First-principles data

SevenNet-0 (machine-learned potential) gives BaSrCoPdN [Imma, #74] a mean atomic volume of 22.4 Å³/atom.
PET-OMat-S (machine-learned potential) gives the hafnium molybdenum titanium silicide HfMoTi2Si4 [Pm, #6] a mean atomic volume of 15.2 Å³/atom.
PET-OMAD-S (machine-learned potential) gives HfSiC2 [P63mc, #186] a mean atomic volume of 13.1 Å³/atom.
PBEsol+D3(BJ) gives sodium lanthanum sulfide (NaLaS2) [R-3m, #166] a mean atomic volume of 23.6 Å³/atom.
r²SCAN+D3(BJ) predicts that YInSb2S8 [C2/m] has a mean atomic volume of 23.7 Å³/atom.
rSCAN gives NaCuS [F-43m] a mean atomic volume of 17.5 Å³/atom.
r2SCAN gives intermetallic W2CuAl5 [P4/mmm, #123] a mean atomic volume of 14.5 Å³/atom.
rev-vdW-DF2 predicts that TeS2 [C2] (at 4 GPa) has a mean atomic volume of 22.3 Å³/atom.
MACE-MPA-0 (machine-learned potential) gives Ba3As2O8 [R-3m, #166] a mean atomic volume of 16.3 Å³/atom. Measurements on it find a volume of 15.63 Å³/atom (diffraction).
CAM-B3LYP gives silver thiophosphate (Ag3PS4) [P-43m, #215] (+1.5% biaxial strain parallel to (111)) a mean atomic volume of 22.9 Å³/atom. In the lab, unstrained Ag3PS4 (Pmn21) shows a volume of 21.32 Å³/atom (diffraction).
PET-OMat-S (machine-learned potential) gives intermetallic LiNbRhGa [F-43m, #216] a mean atomic volume of 14.5 Å³/atom.
PBEsol gives half-Heusler NbIrSn (-1.6% biaxial strain parallel to (001)) a mean atomic volume of 19.2 Å³/atom.
LDA gives Al5P2As3 [I-4m2, #119] (+2% biaxial strain parallel to (110)) a mean atomic volume of 21.8 Å³/atom.
PET-OMat-S (machine-learned potential) predicts that BeCd4SSe4 [R3m, #160] has a mean atomic volume of 26.6 Å³/atom.
PBEsol gives Na2ScO6Cl [R-3, #148] a mean atomic volume of 10.1 Å³/atom.
PET-OMAD-S (machine-learned potential) predicts that the rubidium scandium oxide RbScO2 [P63/mmc, #194] has a mean atomic volume of 14.3 Å³/atom. Experimentally, it has a volume of 14.63 Å³/atom (diffraction).